Computed values

Compound; Symmetry; Case; Theory; Result; experimental value
antifluorite Na2S; -; -; PBEsol; "Poisson's ratio (Hill) 0.242; polycrystalline P-wave velocity 5.355 km s⁻¹; vt (polycrystal) 3.122 km s⁻¹; elastic-constant Debye temperature TD 362.6 K"; -
InB3N4; P-43m; -; PBE; "Poisson's ratio (Hill) 0.271; empirical Vickers hardness estimate 21.38 GPa; polycrystalline P-wave velocity 9.335 km s⁻¹; vt (polycrystal) 5.234 km s⁻¹; elastic-constant Debye temperature TD 861.3 K"; -
LiF; Fm-3m; at 5 GPa; PBEsol; "Poisson's ratio (Hill) 0.224; polycrystalline P-wave velocity 7.983 km s⁻¹; vt (polycrystal) 4.761 km s⁻¹; elastic-constant Debye temperature TD 799.6 K"; LiF (Fm-3m) at ambient pressure: Poisson's ratio = 0.225, longitudinal speed of sound = 7.2 km/s (298 K), transverse speed of sound = 4.29 km/s (298 K), Debye temperature = 736 K (calorimetric)
ZnTe; -; -; PBEsol; "Poisson's ratio (Hill) 0.299; polycrystalline P-wave velocity 3.829 km s⁻¹; vt (polycrystal) 2.050 km s⁻¹; elastic-constant Debye temperature TD 224.8 K"; Poisson's ratio = 0.3, longitudinal speed of sound = 3.8 km/s (298 K), Debye temperature = 220 K
InSb; -; -; PET-OMAD-S (machine-learned potential); "Poisson's ratio (Hill) 0.293; polycrystalline P-wave velocity 3.749 km s⁻¹; vt (polycrystal) 2.028 km s⁻¹; elastic-constant Debye temperature TD 206.8 K"; Poisson's ratio = 0.27 (sphalerite), longitudinal speed of sound = 3.4 km/s, transverse speed of sound = 1.91 km/s (293 K), Debye temperature = 202 K
Mo3Ag; Pm-3n; -; r²SCAN; "Poisson's ratio (Hill) 0.389; polycrystalline P-wave velocity 5.491 km s⁻¹; vt (polycrystal) 2.343 km s⁻¹; elastic-constant Debye temperature TD 314.2 K"; -
zinc-blende BP; F-43m; at 20 GPa; PBEsol; "Poisson's ratio (Hill) 0.195; polycrystalline P-wave velocity 12.11 km s⁻¹; vt (polycrystal) 7.455 km s⁻¹; elastic-constant Debye temperature TD 1120 K"; BP (F-43m) at ambient pressure: Poisson's ratio = 0.19, Debye temperature = 985 K
A15 Mo3Ge; -; -; PBEsol; "Poisson's ratio (Hill) 0.287; polycrystalline P-wave velocity 6.513 km s⁻¹; vt (polycrystal) 3.559 km s⁻¹; elastic-constant Debye temperature TD 481.1 K"; Debye temperature = 510 K (polycrystal, calorimetric, low-temperature specific heat)
antifluorite Li2S; -; -2.4% biaxial strain in the (111) plane; PBEsol; "Poisson's ratio (Hill) 0.206; polycrystalline P-wave velocity 7.388 km s⁻¹; vt (polycrystal) 4.496 km s⁻¹; elastic-constant Debye temperature TD 606.3 K"; -
NaSbF6; Fm-3m; -; PBEsol; "Poisson's ratio (Hill) 0.324; polycrystalline P-wave velocity 3.468 km s⁻¹; vt (polycrystal) 1.770 km s⁻¹; elastic-constant Debye temperature TD 223.6 K"; -
Li2MoO4; Fd-3m; -; PBEsol; "Poisson's ratio (Hill) 0.273; polycrystalline P-wave velocity 5.617 km s⁻¹; vt (polycrystal) 3.139 km s⁻¹; elastic-constant Debye temperature TD 474.0 K"; -
rock-salt BaTe; Fm-3m; -2% biaxial strain in the (001) plane; PBEsol; "Poisson's ratio (Hill) 0.282; polycrystalline P-wave velocity 3.407 km s⁻¹; vt (polycrystal) 1.877 km s⁻¹; elastic-constant Debye temperature TD 181.4 K"; -
zinc-blende BeS; -; -; PET-OMAD-S (machine-learned potential); "Poisson's ratio (Hill) 0.224; polycrystalline P-wave velocity 8.550 km s⁻¹; vt (polycrystal) 5.098 km s⁻¹; elastic-constant Debye temperature TD 694.3 K"; -
WRuSi; F-43m; -; LDA; "Poisson's ratio (Hill) 0.345; polycrystalline P-wave velocity 5.792 km s⁻¹; vt (polycrystal) 2.819 km s⁻¹; elastic-constant Debye temperature TD 376.2 K"; -
3C-SiC; F-43m; -0.8% uniaxial strain along [110]; PBEsol; "Poisson's ratio (Hill) 0.175; polycrystalline P-wave velocity 12.14 km s⁻¹; vt (polycrystal) 7.622 km s⁻¹; elastic-constant Debye temperature TD 1149 K"; "unstrained SiC (3C (β), F-43m): Poisson's ratio = 0.14; unstrained SiC (3C, F-43m): Debye temperature = 1200 K; unstrained SiC (cubic, F-43m): longitudinal speed of sound = 11.2 km/s; unstrained SiC (phase not stated): transverse speed of sound = 7.27 km/s (approximate)"
WTaGe2Si2; P4/mmm; -; PBEsol; "Poisson's ratio (Hill) 0.185; polycrystalline P-wave velocity 6.114 km s⁻¹; vt (polycrystal) 3.802 km s⁻¹; elastic-constant Debye temperature TD 510.8 K"; -
YRh3Al; Pm-3m; -; PBEsol; Poisson's ratio (Hill) 0.368; -
zinc-blende BN; -; -; PBEsol; "Poisson's ratio (Hill) 0.123; empirical Vickers hardness estimate 58.63 GPa; polycrystalline P-wave velocity 16.04 km s⁻¹; vt (polycrystal) 10.52 km s⁻¹; elastic-constant Debye temperature TD 1901 K"; Poisson's ratio = 0.15 (cubic), Knoop hardness = 4700 kgf/mm² (cubic), longitudinal speed of sound = 16365 m/s (cubic, polycrystal, sintered single-phase compact), transverse speed of sound = 10780 m/s (zincblende, orientational average, from measured elastic moduli), Debye temperature = 1700 K (zincblende)
perovskite BaSnO3; -; at 5 GPa; PBE; "Poisson's ratio (Hill) 0.247; polycrystalline P-wave velocity 6.407 km s⁻¹; vt (polycrystal) 3.712 km s⁻¹; elastic-constant Debye temperature TD 507.8 K"; "BaSnO3 (Pm-3m) at ambient pressure: Poisson's ratio = 0.22 (ceramic, 298 K, 95% dense, derived from measured E and G), transverse speed of sound = 3.814 km/s (polycrystal, 95% dense, ultrasonic pulse-echo); BaSnO3 (cubic perovskite, Pm-3m) at ambient pressure: longitudinal speed of sound = 6150 m/s; BaSnO3 (cubic, Pm-3m): Debye temperature = 497 K (single crystal, calorimetric, undoped, flux-grown, specific heat)"
NaCl-type BaS; -; +1.5% biaxial strain in the (111) plane; PBEsol; "Poisson's ratio (Hill) 0.256; polycrystalline P-wave velocity 4.215 km s⁻¹; vt (polycrystal) 2.415 km s⁻¹; elastic-constant Debye temperature TD 250.6 K"; -
B1 YSb; -; -; PBEsol; "Poisson's ratio (Hill) 0.261; polycrystalline P-wave velocity 4.335 km s⁻¹; vt (polycrystal) 2.466 km s⁻¹; elastic-constant Debye temperature TD 266.7 K"; -
AuSb2; Pa-3; at 2 GPa; PBEsol; "Poisson's ratio (Hill) 0.359; polycrystalline P-wave velocity 3.702 km s⁻¹; vt (polycrystal) 1.736 km s⁻¹; elastic-constant Debye temperature TD 201.2 K"; AuSb2 (Pa-3) at ambient pressure: Debye temperature = 152 K (from 197Au recoil-free fraction, Mössbauer recoil-free fraction)
Ca3GeAs; Pm-3m; -; PBEsol; "Poisson's ratio (Hill) 0.258; polycrystalline P-wave velocity 4.708 km s⁻¹; vt (polycrystal) 2.691 km s⁻¹; elastic-constant Debye temperature TD 280.6 K"; -
NaCl; -; at 6 GPa; PBEsol; "Poisson's ratio (Hill) 0.314; polycrystalline P-wave velocity 5.615 km s⁻¹; vt (polycrystal) 2.923 km s⁻¹; elastic-constant Debye temperature TD 366.8 K"; "NaCl (Fm-3m) at ambient pressure: Debye temperature = 308 K (mostly from low-temperature calorimetry); NaCl (cubic, Fm-3m) at ambient pressure: Poisson's ratio = 0.25 (polycrystal, 293 K); NaCl (halite, Fm-3m) at ambient pressure: transverse speed of sound = 2.628 km/s; NaCl (rock salt, Fm-3m) at ambient pressure: longitudinal speed of sound = 4.539 km/s (295 K, Hill average of measured single-crystal constants, ultrasonic pulse)"